Computed values

compound, space group, system, experimental value, theory, result
Au₃Zn₂Al, "Cmmm, No. 65", -, -, PBEsol, density of electronic states g(E) within roughly 0.2 eV on either side of the Fermi level 0.222 states/eV per atom
ordered Hg₀.₇₅Zn₀.₂₅Te, "Amm2, No. 38", pressure: 2 GPa, -, HSE06, calculated lowest direct bandgap 0.485 eV
ordered In₀.₄Ga₀.₂Al₀.₄P, "I-4m2, No. 119", -, -, PBEsol, polycrystalline transverse sound velocity 3.259 km/s; elastic-constant Debye temperature TD 384.4 K
LuHAt₂, "P6₃/mmc, No. 194", -, -, PET-MAD-S 1.6+D3(BJ) (machine-learned potential), atomic volume 26.8 Å³/atom
K2HgSe, Fm-3m, -, -, vdW-DF2, directionally averaged hole effective mass (harmonic mean) 0.685 m_e; Voigt–Reuss–Hill shear modulus 10.87 GPa; Young's modulus (Voigt–Reuss–Hill average) 27.81 GPa; elastic stiffness constant C11 38.45 GPa; elastic stiffness constant C12 12.33 GPa
10H-zinc monosulfide, -, (11-20) plane strained biaxially by +1.5%, -, MACE-MPA-0 (machine-learned potential), elastic strain energy 3.510 meV per atom; mean biaxial stress (tension positive) 1.855 GPa
MgRhPtAu, Pmmm, -, -, r2SCAN, ΔHf -0.38 eV atom⁻¹
GeHfO₄, "C222₁, No. 20", -, GeHfO4 (I41/a): volume 10.34 Å³/atom (diffraction), r2SCAN, atomic volume 25.2 Å³/atom